{"formula": "Janus SnSeS", "xc": "r2SCAN+rVV10", "bulk modulus [GPa]": 34}
{"formula": "orthorhombic NaCuIn4", "sg": "Cmcm, No. 63", "xc": "r2SCAN", "bulk modulus [GPa]": 46}
{"formula": "monoclinic K2Ni3F8", "sg": "C2/m, No. 12", "xc": "r2SCAN+U", "volume [Å³ per atom]": 14.8}
{"formula": "cubic ScPt7", "sg": "Fm-3m, No. 225", "xc": "r2SCAN", "density [g/cm³]": 18.82, "energy above competing phases [meV/atom]": 26, "cohesive energy [eV/atom]": 6.00, "states at Fermi level [per eV per atom]": 1.06}
{"formula": "trigonal MgZn4Se5", "sg": "P3m1, No. 156", "case": "(11-20) facet", "xc": "r2SCAN", "remark": "on (11−20), next to Se and Zn", "barrier to splitting adsorbed H2 in r2SCAN [eV]": 1.46, "barrier to splitting gaseous H2 in r2SCAN [eV]": 1.334, "energy of H2's fragments side by side in r2SCAN [eV]": 1.32, "transition-state energy for splitting H2 in r2SCAN [eV]": 1.33}
{"formula": "V36Rh17SiC18", "sg": "P-6m2", "xc": "r2SCAN", "formation energy [eV per atom]": -0.55}
{"formula": "orthorhombic Hf3Ga2Sb", "sg": "Pbcm, No. 57", "xc": "r2SCAN", "net magnetic moment [μB per atom]": 0.00}
{"formula": "hP12-WB2", "sg": "P63/mmc", "xc": "r2SCAN", "volume [Å³ per atom]": 9.1, "observed": "volume 8.91 Å³/atom (diffraction)"}
{"formula": "orthorhombic BaGa2Sb2", "sg": "Pnma, No. 62", "case": "interstitial Cu", "xc": "a hydrogen-like model (on r2SCAN+rVV10's band mass)", "remark": "a hydrogen-like estimate", "defect's donor level, below the conduction-band bottom [eV]": 0.01, "defect's deepest level, from the nearer band edge [eV]": 0.01}
{"formula": "hexagonal DyPt2In", "sg": "P63/mmc, No. 194", "case": "(10-11) facet", "xc": "PBEsol", "surface energy [J/m²]": 1.43}
{"formula": "triclinic Cu8Ir(BC2N2)(BC4N4)7(CN)N", "sg": "P1, No. 1", "xc": "r2SCAN", "shear modulus [GPa]": 7, "Young's modulus [GPa]": 21}
{"formula": "triclinic Zn2C8O8N12H20BrCl3", "sg": "P1, No. 1", "xc": "HSE06+D3", "net magnetic moment [μB per atom]": 0.00}
{"formula": "monoclinic Ag2Cd3", "sg": "C2/m, No. 12", "xc": "r2SCAN", "bulk modulus [GPa]": 80}
{"formula": "monoclinic HfNb6Mo2", "sg": "C2/m, No. 12", "case": "(223) facet", "xc": "r2SCAN", "surface energy [J/m²]": 2.60}
{"formula": "monoclinic Ag2HgSiSeS3", "sg": "Cm, No. 8", "xc": "r2SCAN", "volume [Å³ per atom]": 23.1}
{"formula": "MnCu5", "sg": "C2/m", "xc": "r2SCAN", "net magnetic moment [μB per atom]": 0.69}
{"formula": "orthorhombic EuGa2Te4", "sg": "Cccm, No. 66", "xc": "r2SCAN+rVV10", "remark": "the magnetic order is undecided", "largest atomic moment [μB]": 6.91, "magnetisation [T]": 0.00, "size of the spin polarisation at Fermi level [%]": 0.00, "lead of parallel spins over the best other order [meV per magnetic atom]": -1}
{"formula": "cubic BiNiSe", "sg": "P213, No. 198", "case": "(100) facet", "xc": "the study of adsorption in HSE06+D4 (starting from r2SCAN's structures)", "adsorption energy of H by HSE06+D4 [eV]": 0.06, "adsorption energy of CO by HSE06+D4 [eV]": -0.77, "adsorption energy of H less that of CO by HSE06+D4 [eV]": 0.83}
{"formula": "cubic V3Ga2N", "sg": "P4132, No. 213", "case": "neutral N monovacancy", "xc": "r2SCAN", "change of the net moment by a vacancy [μB]": 0.00}
{"formula": "Zn4Se3S", "sg": "R3m", "xc": "an optimally tuned hybrid (PBE-based)", "tuned share of exact exchange at short range [%]": 35.7, "spread of the Wannier function that it's tuned on [Å²]": 3.00}
{"formula": "orthorhombic MgAuZn", "sg": "Cmcm, No. 63", "xc": "r2SCAN+rVV10", "net magnetic moment [μB per atom]": 0.00}
{"formula": "NbMoB", "sg": "Cmcm", "xc": "PBEsol", "net magnetic moment [μB per atom]": 0.00}
{"formula": "triclinic Na4Ni5O10", "sg": "P-1, No. 2", "case": "(10-3) facet", "xc": "r2SCAN+U+rVV10", "surface energy [J/m²]": 0.90}
{"formula": "tetragonal MgGa2GeN4", "sg": "I-42m, No. 121", "case": "(110) facet", "xc": "r2SCAN+rVV10", "remark": "from the mean of two faces 0.9 eV apart", "semilocal electron affinity [eV]": 3.46, "semilocal ionisation energy [eV]": 6.05}